DFT results

Within PET-OMat-S (machine-learned potential), Ba2AsVO6 (space group P4/mmm, #123) (remark: without LO-TO splitting) is found to have a top optical phonon of 530 cm⁻¹.

Within PET-OMat-S (machine-learned potential), YMnAl (space group P4/nmm, #129) is found to have a bulk modulus of 63 GPa.

Within r2SCAN, rutile TiO2 is found to have a volume of 10.4 Å³ per atom. In the lab, it shows a volume of 10.41 Å³/atom (diffraction).

TaWSSe3 (space group P3m1, #156) was studied in PBE+D3(BJ), where its elastic constant C33 equals 70.19 GPa, its elastic constant C44 equals 15.62 GPa and its Poisson's ratio (Hill average) equals 0.241.

A 2D form of Hf2Te2P (constrained to the Ti2Te2P lattice) was studied in PBEsol, where its calculated band gap equals 0.00 eV.

CaHfFe4 (space group P-6m2, #187) (spin polarization neglected) was studied in PBEsol, where its density of states within about 0.4 eV of the Fermi level equals 1.651 states/eV per atom and its energy relative to the ferromagnetic start equals 127.7 meV per Fe atom.

Within PBE, PdNi (space group R-3m, #166) (biaxially strained by -1.5% in the (0001) plane) is found to have a net moment of 0.54 μB per atom.

Sr2CrWO6 (space group Fm-3m, #225) was studied in PBEsol, where its volume equals 11.8 Å³ per atom.